First-principles data

We ran DFT-PBEsol on Sn5SiGe6 in P3m1 and found that its mean atomic volume is 27.3 Å3/atom.
When cubic KZnCl₃ in Pm3̄m, No. 221 is calculated with SevenNet-l3i5 (machine-learned potential), the mean atomic volume is 24.6 Å3/atom.
When tetragonal Mn₄FePtNi₄ in P4mm, No. 99 (+1.6% isotropic strain within the (001) plane) is calculated with HISS, the mean atomic volume is 13.5 Å3/atom.
When orthorhombic SrSn₃Ti₄O₁₂ in Amm2, No. 38 (-0.5% strain applied along the [010] axis) is calculated with DFT-PBEsol, the mean atomic volume is 13.0 Å3/atom.
When triclinic C₂₀H₁₆Br₂ in P1̄, No. 2 (at 3 GPa) is calculated with rVV10, the mean atomic volume is 8.9 Å3/atom. In experiments on C20H16Br2 (P-1) at ambient pressure, the volume is 10.60 Å³/atom (133 K, diffraction).
We ran DFT-PBEsol on orthorhombic ZrFe₂B₄ in Immm, No. 71 and found that its mean atomic volume is 8.9 Å3/atom.
When tetragonal Ca₄Hf₃O₁₀ in I4/mmm, No. 139 is calculated with hybrid DFT (HSE06), the mean atomic volume is 13.7 Å3/atom.
When trigonal NbSi₂O₆ in P3̄1m, No. 162 is calculated with PET-MAD-S 1.6 (machine-learned potential), the mean atomic volume is 9.1 Å3/atom.
We ran DFT (r2SCAN) on CaInF6 in Fm-3m and found that its mean atomic volume is 20.2 Å3/atom.
When tetragonal ordered Cs₀.₅K₁.₅S in P4̄m2, No. 115 is calculated with DFT (r2SCAN), the mean atomic volume is 37.0 Å3/atom.
When tetragonal PbSnZnSe₃ in I4mm, No. 107 is calculated with r²SCAN+rVV10, the mean atomic volume is 25.6 Å3/atom.
When RuCo2PtRh2Al6 in Pmm2 is calculated with PET-OMat-S (machine-learned potential), the mean atomic volume is 13.1 Å3/atom.